First-principles data

Compound	Space group	System	Method	Remark	Result	measured
monoclinic AlNbO4	C2/m	temperature: 300	Boltzmann equation in PET-MAD, on a structure that the potential relaxed and DFT didn't	-	mean lattice thermal conductivity κL at 300 K (BTE, machine learning potential) 13.86 W m-1 K-1; phonon thermal conductivity in the direction of highest conductivity at 300 K from Boltzmann transport calculations with an ML potential 18.25 W m-1 K-1; lattice contribution to the thermal conductivity at 300 K, minimized over direction (Boltzmann equation, ML interatomic potential) 11.28 W m-1 K-1; ratio of maximum to minimum directional lattice thermal conductivity at 300 K from the Boltzmann transport equation with a machine learning interatomic potential 1.62; MLIP-BTE average κ_lat at 300 K with no isotope scattering 13.87 W m-1 K-1; average phonon linewidth as a percentage of frequency at 300 K from a BTE calculation with a machine learning potential (MLP) 1.5 %	thermal conductivity 2 W/(m K) (polycrystal, 90.6% dense, 298 K, laser flash with DSC heat capacity)
PbSb2O6-type CaSb2O6	P-31m	-	r²SCAN	-	E_f -2.06 eV per atom	-
FePd5CuIn	P4/mmm	-	r²SCAN	-	atomic volume 14.8 Å³ per atom	-
Ga3Ge3Rh4Sr	P-6m2	-	r²SCAN	-	E_f -0.55 eV per atom	-
C2LiLuO6	R-3	temperature: 300	Boltzmann equation in PET-MAD, on a structure that the potential relaxed and DFT didn't	-	average phonon linewidth as a percentage of frequency at 300 K from a BTE calculation with a machine learning potential (MLP) 8.7 %	-
CdPd3	I4/mmm	-	GGA-PBEsol	-	ω_log 11.2 meV; λ × mean-squared phonon energy 71 meV²	-
BH6ISr2	Pmm2	-	HSE	-	theoretical smallest direct band-gap energy Eg,dir 4.55 eV	-
F3Li4O2	P-6m2	-	r²SCAN	the magnetic order is undecided	maximum local magnetic moment 0.34 Bohr magnetons; μ_0M_s 0.16 T; abs(P(EF)) 100 %; magnetic energy difference ΔE = E_other − EFM (lowest-energy other order) 0.0 meV per magnetic atom	-
Cs2O4W	I-42d	-	r²SCAN	-	volumetric mass density 5.37 g/cm³; crystal binding energy relative to isolated atoms 5.25 eV per atom	-
B3LiO5	I-42d	-	r2SCAN+rVV10	-	total (electronic + ionic) dielectric constant 3.7	B3LiO5 (Pna21): static permittivity 10 (single crystal, along x, 298 K, at 1 kHz, approximate, loss 0.1)
H2B2P2O7	C2	-	r²SCAN	-	volumetric mass density 2.35 g/cm³; ΔE vs. competing phases 39 meV per atom; crystal binding energy relative to isolated atoms 5.35 eV per atom	-
Mg3OPb	Pm-3m	-	anisotropic Eliashberg theory in PBEsol	-	superconducting transition temperature from anisotropic Eliashberg theory 0.0 K	-
GaH4Li	P2_1/c	-	r2SCAN+rVV10	-	E_f -0.05 eV per atom	-
anti-K2NiF4-type As2Ba4O	-	-	r2SCAN+rVV10	-	magnetic moment per atom 0.00 μB per atom	-
AgAs2Pr	Pnma	-	r²SCAN	4f moments left out	magnetic moment per atom 0.00 μB per atom	-
CNNaS	Pca2_1	-	GGA-PBEsol	-	E_f -0.31 eV per atom	CNNaS (thiocyanate, Pnma): formation enthalpy -41.73 kcal/mol (298 K)
BrH2ISr2	P4mm	-	r2SCAN, of the electrons alone, at long wavelengths	-	birefringence δ 0.002; index of refraction 1.966	-
AlGaO3	R-3	-	r²SCAN	-	E_f -2.69 eV per atom	-
ThIrSi	P-6m2	-	r²SCAN	-	atomic volume 20.9 Å³ per atom	-
Au4Cd4La	P4/mmm	-	the learned potential PET-MAD, at its own relaxed structure and not DFT's	-	volume V after geometry optimisation with a machine-learned force field 21.29 Å³ per atom; MLIP formation energy (MLIP-relaxed structures) -0.410 eV per atom; ML-potential decomposition energy (negative if stable, all structures relaxed with the same potential) 42 meV per atom	-
PbP	P-6m2	-	r²SCAN	-	E_f 0.00 eV per atom	-
CdIn2PdPt2	Cmmm	-	r2SCAN+rVV10	-	current spin polarization (I_maj − I_min)/(I_maj + I_min) 0.0 %; rms Fermi velocity 8.73 10⁵ m/s; lowest plasma frequency ωp along any direction 3.84 eV; ρλ figure of merit 14.4 10⁻¹⁶ Ω m²; best-axis resistivity scaling figure of merit ρ0 × λ 7.6 10⁻¹⁶ Ω m²; highest ρλ among the transport axes 28.5 10⁻¹⁶ Ω m²	-
Rb3InP2	R-3m	-	r2SCAN+rVV10	-	volumetric mass density 3.04 g/cm³; ΔE vs. competing phases 93 meV per atom; crystal binding energy relative to isolated atoms 2.45 eV per atom	-
ScAlCO	P3m1	-	r²SCAN	-	ion-clamped dielectric constant (r²SCAN) 7.02	-
Au2CaSi2	I4/mmm	-	PBEsol, quasi-harmonic to first order	-	mean linear thermal expansivity at 300 K calculated with the PBEsol functional 14.8 ppm/°C; average linear thermal expansion coefficient from 300 to 1000 K calculated with PBEsol 15.6 ppm/°C; thermodynamic Gruneisen parameter γth from PBEsol at T = 300 K 2.18; αV BT (300 K, PBEsol) 4.55 MPa/K	-
NaSbTe2	R-3m	temperature: 600, carriers: holes, doping: 19	AMSET in r2SCAN with spin-orbit coupling	-	p-type Seebeck coefficient S (10¹⁹ cm⁻³, 600 K, AMSET) 568 μV K⁻¹	-
Al2B4MoTc3	Pmm2	-	time-dependent LDA	-	main peak position of the TDDFT energy-loss function 23.9 eV	-
GaO	Pbca	-	r2SCAN+rVV10	-	magnetic moment per atom 0.00 μB per atom	-
Al3Ba4BiKZn2	Amm2	-	r²SCAN	-	volumetric mass density 4.65 g/cm³; ΔE vs. competing phases 39 meV per atom; crystal binding energy relative to isolated atoms 2.71 eV per atom; total DOS at the Fermi energy 0.15 per eV per atom	-
Hg3Tb	P6_3/mmc	-	a learned potential, quasi-harmonic to first order, on a structure that the potential relaxed and DFT didn't	-	direction-averaged linear CTE at 300 K (MLIP) 19.8 ppm/°C; MLIP-predicted mode-averaged Gruneisen parameter at T = 300 K 2.49; MLIP-predicted isochoric thermal pressure coefficient at 300 K 4.52 MPa/K; linear thermal expansion coefficient along the a axis at 300 K from a machine-learning potential 17.7 ppm/°C; MLIP-predicted axial thermal expansion coefficient αb at 300 K 17.7 ppm/°C; thermal expansion coefficient along the c axis at 300 K from a machine-learned potential 23.9 ppm/°C	-
GaNi	P6/mmm	-	isotropic Eliashberg theory in PBEsol	-	superconducting critical temperature Tc from the isotropic Eliashberg equations 0.0 K	-
RbAsH2	Pc	start: r²SCAN	GW (G0W0 from r2SCAN)	-	theoretical band gap 3.77 eV	-